Simulation summary

Crystal; Space group; System; Method; Remark; Result; experiment
CoPdO2 delafossite; -; +1% uniaxial strain parallel to [0001]; DFT (r2SCAN); -; "wavenumber of the lowest-lying optical phonon at the Brillouin zone centre (negative if imaginary) 160.4 cm^-1; phonon-induced electrical resistivity parallel to the basal plane at 300 K 3.280 μΩ-cm; phonon-limited resistivity along the c axis at 300 K 907.2 μΩ-cm; dimensionless electron–phonon coupling λel-ph 0.060; electronic mean free path at T = 300 K 48.39 nm"; "CoPdO2 (delafossite 3R, R-3m): resistivity 3.1 μΩ cm (in the basal plane, 295 K, four-wire transport on focused-ion-beam-patterned crystal); unstrained CoPdO2 (R-3m): resistivity 1070 μΩ cm (single crystal, along c, 300 K)"
orthorhombic Mo4CaBaO8; Amm2; +3.6% uniaxial strain parallel to [001]; PET-OMat-S (machine-learned potential); doubtful: it relaxed to a cell whose proportions differ from the given one's by over 8%; wavenumber of the lowest-lying optical phonon at the Brillouin zone centre (negative if imaginary) 63.84 cm^-1; -
orthorhombic strontium orthogermanate; Ama2; -; DFT-PBEsol; -; "wavenumber of the lowest-lying optical phonon at the Brillouin zone centre (negative if imaginary) 66.91 cm^-1; average ε∞ 3.456; mean long-wavelength refractive index 1.859"; -
trigonal Sn3Zr2S10; P-3m1; -; DFT (LDA); -; wavenumber of the lowest-lying optical phonon at the Brillouin zone centre (negative if imaginary) 18.06 cm^-1; -
trigonal Al3NPAs; P3m1; at 8 GPa; DFT-PBEsol; -; wavenumber of the lowest-lying optical phonon at the Brillouin zone centre (negative if imaginary) 58.04 cm^-1; -
rhombohedral InZr2C; R3m; -; hybrid DFT (HSE06); -; wavenumber of the lowest-lying optical phonon at the Brillouin zone centre (negative if imaginary) 82.66 cm^-1; -
tetragonal Al4Ir5Ge; P4/mmm; -2% uniaxial strain parallel to [110]; DFT (r2SCAN); -; wavenumber of the lowest-lying optical phonon at the Brillouin zone centre (negative if imaginary) 29.23 cm^-1; -
β-tin; -; +2% (110) biaxial strain; DFT (r2SCAN); -; wavenumber of the lowest-lying optical phonon at the Brillouin zone centre (negative if imaginary) 49.29 cm^-1; -
ZrNbSb; I4/mmm; -1% biaxial strain in the (100) plane; DFT-PBEsol; -; wavenumber of the lowest-lying optical phonon at the Brillouin zone centre (negative if imaginary) 86.78 cm^-1; -
ScNi4Al; Cmmm; -; DFT (r2SCAN); -; wavenumber of the lowest-lying optical phonon at the Brillouin zone centre (negative if imaginary) 99.20 cm^-1; -
tetragonal lanthanum vanadate; P4/nbm; at 3 GPa; DFT (r2SCAN); -; "wavenumber of the lowest-lying optical phonon at the Brillouin zone centre (negative if imaginary) 91.82 cm^-1; average ε∞ 4.661; mean long-wavelength refractive index 2.159; birefringence (ne − no) 0.094"; -
rhombohedral AgCaSeI; R-3m; in the unit cell of CaAgTeI; r²SCAN+D3(BJ); -; wavenumber of the lowest-lying optical phonon at the Brillouin zone centre (negative if imaginary) 19.49 cm^-1; -